## antifluorite Mg2Pb, +2% uniaxial strain along [110]
DFT-PBEsol results
volume: 26.8 A^3/atom
measured: unstrained Mg2Pb (Fm-3m): volume = 26.38 Å³/atom (293 K, diffraction)

## Mg2Cd2CaZnSe6 (Cm)
DFT (r2SCAN) results
computed electronic band gap: 2.04 eV

## BN, sheet, -0.75% biaxial strain in its plane
HSE06@PBE results
CBM depth below vacuum: 0.98 eV

## CdI2-type HfS2, -0.5% biaxial strain in the (0001) plane
DFT (LDA) results
E(ε) − E(0): 0.667 meV/atom
⟨σ_∥⟩ (tension positive): -0.910 GPa

## InN (P63/mmc)
DFT-PBE results
volume: 13.5 A^3/atom
measured: InN (P63mc): volume = 15.39 Å³/atom (diffraction)

## LiCuO2 (Cmcm)
DFT-PBEsol results
remark: doubtful
computed min. direct gap: 0.577 eV

## CsCl (Pm-3m)
AM05 results
volume: 35.2 A^3/atom
measured: volume = 34.84 Å³/atom (diffraction)

## BaAgAs (P63/mmc), +3% biaxial strain in the (10-10) plane
DFT (LDA) results
E(ε) − E(0): 14.45 meV/atom
⟨σ_∥⟩ (tension positive): 2.933 GPa

## SnGe (Imm2), +2% uniaxial strain along [010], other dimensions held
GFN1-xTB (tight binding) results
E(ε) − E(0): 3.276 meV/atom
uniaxial stress (+ tensile, − compressive): 1.888 GPa

## RuGe (F-43m)
LAK results
ΔE_f: 0.35 eV per atom

## Ba2SnTiO6 (P4mm), +4.5% shear strain between [001] and [100]
GW (G0W0@PBE) results
computed min. direct gap: 4.688 eV

## Nb4TaN5 (P-6m2), -2% uniaxial strain along [0001]
DFT-PBE results
D(E) averaged from about 0.2 eV below to about 0.2 eV above E_F: 0.115 states/eV per atom

## In3GaP4 (P-43m)
DFT-PBE results
ΔE_f: -0.26 eV per atom

## Ga4N2PAs (I-42m)
LAK results
remark: doubtful: it includes the strain energy of another functional's geometry
ΔE_f: -0.29 eV per atom

## FeSbO4 (F222), +0.8% biaxial strain in the (100) plane
r2SCAN+rVV10 results
net spin moment: 0.00 μ_B/atom

## Mn3GaN (Pm-3m)
DFT-PBEsol results
remark: doubtful: it includes the strain energy of another functional's geometry
ΔE_f: -0.36 eV per atom

## GeSiN2O (Cm), -0.5% biaxial strain in the (001) plane
DFT-PBEsol results
E(ε) − E(0): 0.655 meV/atom
⟨σ_∥⟩ (tension positive): -1.377 GPa

## Ru3Ir2Co (C2/m), -1% biaxial strain in the (100) plane
DFT-PBEsol results
D(E) averaged from about 0.2 eV below to about 0.2 eV above E_F: 1.007 states/eV per atom
spin polarization around the Fermi energy: 0.69 %
E(ε) − E(0): 5.865 meV/atom
⟨σ_∥⟩ (tension positive): -7.310 GPa

## Ba3Pb3P4S16 (C2/m), on the lattice of Ba3Pb3V4S16
DFT-PBEsol results
mean nearest-neighbour distance: 2.259 Å
⟨d_NN⟩ (P site, 4-fold coordination): 2.056 Å

## NiAl9 (P-6m2)
MACE-MPA-0 (machine-learned potential) results
bulk elastic modulus: 81 GPa

## H (I4/mmm), +2.4% uniaxial strain along [001], other dimensions held
GW (G0W0@LDA) results
computed min. direct gap: 15.29 eV
measured: H2 (solid, P63/mmc): optical gap = 10.9 eV (electronic excitation threshold at zero pressure)

## Sr4Bi2PN (Amm2)
MACE-MPA-0 (machine-learned potential) results
ΔE_f: -0.71 eV per atom

## beta-Ag2Te (P21/c), -4.5% biaxial strain in the (010) plane
DFT-PBEsol results
volume: 21.1 A^3/atom
measured: unstrained Ag2Te (P21/c): volume = 22.56 Å³/atom (297 K, diffraction)

## W2Se3Te (P-3m1)
PET-MAD-S 1.6+D3(BJ) (machine-learned potential) results
max. Γ phonon freq. (computed cell): 308.0 cm⁻¹
energy relative to the P3m1 ordering with 6% unlike pairs: -0.788 meV/atom